Computed values

Na3BP2 (space group P21/c) by r2SCAN+rVV10 → cell volume per atom 22.5 Å³ per atom [lab value: volume = 23.12 Å³/atom (diffraction)]
Li2ZrTl (space group Fm-3m) by DFT (r2SCAN) → E_f -0.01 eV/atom
Ag2ZnCl4 (space group I-42m) by DFT (r2SCAN) → ε_inf 3.18
MgTaN2 (space group P63/mmc) by DFT (r2SCAN) → theoretical density 9.37 g/cm3, E_compound − E_competing phases 68 meV atom⁻¹, cohesive energy E_c 6.11 eV/atom, electronic density of states at the Fermi level N(E_F) 0.22 per eV per atom
NaYS2 (space group R-3m) by r2SCAN+rVV10 (remark: without LO-TO splitting) → highest-frequency Γ mode without LO–TO splitting 281 cm-1 [lab value: highest zone-centre phonon = 279 cm⁻¹ (powder, Raman)]
Ca2Ge (space group Pnma) by DFT (r2SCAN) (remark: without LO-TO splitting) → highest-frequency Γ mode without LO–TO splitting 231 cm-1
RbAgAu2Se2 (space group C2/m) by hybrid DFT (HSE06) → calculated band gap E_g 1.89 eV
CaNH (space group R3m) by r2SCAN+rVV10 → cell volume per atom 11.1 Å³ per atom